ZnO (space group P63mc) / PBEsol / calculated lowest direct band-gap energy E_dir: 0.548 eV [experiment: ZnO (wurtzite, P63mc): band gap = 3.37 eV (bulk)]
orthorhombic Cd2MgTe3 (space group Imm2) / PBE / hole effective mass mh* harmonically averaged over directions: 0.252 mₑ
monoclinic GeN4Sn2 (space group Pm) / PBEsol / volume: 14.8 Å³ per atom
Fe7Co (space group Im-3m), -2.4% biaxial strain in the (001) plane / PBEsol (remark: doubtful) / ΔE vs. the undeformed cell: 12.97 meV atom⁻¹
FeMnO6P2, nanosheet / optB86b-vdW (remark: doubtful: the smearing may have much effect on the result) / net spin moment: 0.91 Bohr magnetons per atom
cubic AuGaLi2 (space group F-43m) / SCAN / volume: 14.2 Å³ per atom [experiment: volume = 14.81 Å³/atom (diffraction)]
orthorhombic Ba3HfO9Pb2 (space group Amm2) / PBEsol / ρ: 8.345 g cm⁻³ / average nearest-neighbour interatomic distance: 2.270 Å / lattice parameter a: 4.246 Å / b: 17.98 Å / c-axis length: 5.988 Å / Pb-site bond length averaged over the 6 nearest neighbours: 2.143 Å
trigonal Ge2In2O5 (space group P-3m1) / LDA / E_f: -1.24 eV per atom
TiTaSi4 (space group F222) / PBE / lattice parameter a: 4.817 Å / b: 8.339 Å / c-axis length: 8.620 Å / ρ: 6.544 g cm⁻³ / average nearest-neighbour interatomic distance: 2.547 Å / shortest bond length from Ta to its first coordination sphere: 2.595 Å
MnZrO3 (space group R3c), -2% biaxial strain in the (0001) plane / PBE / lattice strain perpendicular to the (0001) planes: 2.087 %
Ti2CoCu (space group P4/mmm) / PBE / volume: 13.9 Å³ per atom
cubic CrCsLiO4 (space group F-43m) / r2SCAN / E_f: -2.17 eV per atom
orthorhombic BrClTi (space group Imma) / PBE / ρ: 3.992 g cm⁻³ / average nearest-neighbour interatomic distance: 2.754 Å / lattice parameter a: 6.488 Å / b: 12.94 Å / c-axis length: 6.468 Å
trigonal ordered MgS0.5Te0.5 (space group P3m1), +2% (0001) biaxial strain / SevenNet-0 (machine-learned potential) / ΔE vs. the undeformed cell: 4.706 meV atom⁻¹ / mean in-plane stress σ∥ (positive = tensile): 1.253 GPa
BiSb2ScTe6, nanosheet, under an in-plane biaxial strain of +1% / PBEsol (remark: doubtful) / electron affinity (EA): 4.11 eV
Mg2CdZnTe4 (space group Pm) / PBE+D3+SOC / average electron effective mass: 0.13 mₑ